Computed values

WC run on HgSnCO in R3m, rhombohedral, (11-20) face, 3.6 Å film finished: ionization energy = 4.9 eV
DFT (r2SCAN) run on germanium(IV) selenide (GeSe2) in Pa-3, cubic, (110) face, 9.6 Å film finished: ionization energy = 4.7 eV
DFT-PBEsol run on ilmenite-type magnesium metagermanate, (11-20) face, 9.9 Å film finished: ionization energy = 7.0 eV
PBEsol+D3 run on Mg2SnBr6 in C2/m, monoclinic, atomically thin sheet, 1 layer finished: ionization energy = 6.3 eV
HSE06@PBE run on cadmium(II) selenide (CdSe), (110) slab, about 9 Å thick, with S for the outermost Se finished: ionization energy = 6.4 eV
DFT (r2SCAN) run on B3NP2 in Imm2, (100) surface, 6.0 Å film finished: ionization energy = 5.8 eV
DFT-PBE run on Cs2O in R-3m, (11-20) surface, 12.8 Å film finished: ionization energy = 2.1 eV
DFT-PBE run on Al2PSb in R3m, (11-20) surface, 8.3 Å film finished: ionization energy = 5.1 eV
DFT (r2SCAN) run on NaLaTe2 in R-3m, (10-10) surface, 4.0 Å film finished: ionization energy = 4.6 eV
HSE06@PBE run on B3 magnesium selenide, (110) face, 12.6 Å film finished: ionization energy = 6.9 eV
DFT (LDA) run on thortveitite-type In2Ge2O7 in C2/m, (110) surface, 15.7 Å film finished: ionization energy = 7.7 eV
DFT-PBEsol run on HgAs2O6 in P-31m, trigonal, (11-20) face, 9.9 Å film finished: ionization energy = 7.0 eV
DFT-PBEsol run on CdMnTe2 in P3m1, trigonal, (11-20) face, 9.0 Å film (remark: not the ground state) finished: ionization energy = 4.8 eV
DFT (LDA) run on In2TeSe in R3m, rhombohedral, atomically thin sheet, 3 layers (remark: doubtful) finished: ionization energy = 4.9 eV
DFT-PBEsol run on In2Ga2AlAs5 in Imm2, orthorhombic, (100) face, 4.1 Å film finished: ionization energy = 5.1 eV
DFT-PBE run on GaAlP2 in R3m, rhombohedral, (11-20) face, 3.9 Å film finished: ionization energy = 5.8 eV
DFT-PBE run on alpha-gallia, (0001) face, 9.1 Å film finished: ionization energy = 6.9 eV
r2SCAN+rVV10 run on LiPbOI in C2/m, monoclinic, (010) face, 6.1 Å film finished: ionization energy = 5.9 eV
DFT-PBEsol run on MgZnSe2 in R-3m, rhombohedral, (10-10) face, 5.5 Å film finished: ionization energy = 5.0 eV
DFT (r2SCAN) run on ScBiSb2Se6, sheet (remark: doubtful) finished: ionization energy = 6.1 eV
DFT-PBE run on Cs3CoF6 in Fm-3m, (110) surface, 10.2 Å film (remark: not the ground state; doubtful: the run may have ended in a false, metastable or unconverged electronic or spin state) finished: ionization energy = 4.5 eV
DFT-PBE run on alpha-lithium metagallate in R-3m, rhombohedral, (11-20) face, 8.7 Å film finished: ionization energy = 5.9 eV
PBE+D3(BJ) run on wurtzite magnesium telluride in P63mc, hexagonal, (10-10) face, 15.8 Å film finished: ionization energy = 5.8 eV
PBEsol+U run on rutile TiO2 in P42/mnm, (110) surface, 9.7 Å film finished: ionization energy = 7.3 eV; vs measured: ionisation energy = 7.67 eV (single crystal, (110) face, UPS work function plus XPS valence-band edge)